| Formula | Symmetry | Case | Theory | Result | measured |
|---|---|---|---|---|---|
| KCeTiO4 | P4/nmm | - | r²SCAN+U | density 4.91 g/cm³; energy above competing phases -13 meV/atom | - |
| CsInSn₂Br₆ | Pmn2₁ | - | r²SCAN+rVV10 | density 4.48 g/cm³; energy above competing phases 41 meV/atom; cohesive energy 2.98 eV/atom | - |
| Ta3WB3 | Cmcm | - | DFT-PBE | density 14.73 g/cm³; energy above competing phases 126 meV/atom; cohesive energy 7.96 eV/atom; states at Fermi level 0.29 per eV per atom | - |
| silicon diphosphide | I4̄2m | - | r²SCAN+rVV10 | volume 18.2 Å³/atom | SiP2 (Pa-3): volume 15.36 Å³/atom (diffraction) |
| LiRuO₃ | R3c | - | DFT-r2SCAN | volume 9.6 Å³/atom | - |
| iron(III) oxyhydroxide | Cmc2₁ | element: Fe | r²SCAN+rVV10, calibrated | isomer shift of ⁵⁷Fe 0.44 mm/s | - |
| thorium nitride iodide | Pmmn | - | r²SCAN+rVV10 | density 6.87 g/cm³; energy above competing phases 163 meV/atom; cohesive energy 6.10 eV/atom | - |
| Cs₃ZnCl₅ | I4/mcm | - | r²SCAN+rVV10 | volume 33.1 Å³/atom | volume 34.39 Å³/atom (292 K, diffraction) |
| CsLiMnSe₂ | I4̄m2 | - | r²SCAN+rVV10 | largest atomic moment 4.20 μB; magnetisation 0.00 T; lead of parallel spins over the best other order -101.9 meV per magnetic atom | - |
| ordered Ge₀.₅Si₀.₅O₂ | I4̄ | - | DFT-PBE | volume 15.9 Å³/atom | - |
| Li₂CoO₃ | Fddd | - | DFT-HSE06 | volume 7.8 Å³/atom | - |
| KAlSCl₂ | Ima2 | - | DFT-r2SCAN | density 1.98 g/cm³; energy above competing phases 54 meV/atom; cohesive energy 3.78 eV/atom | - |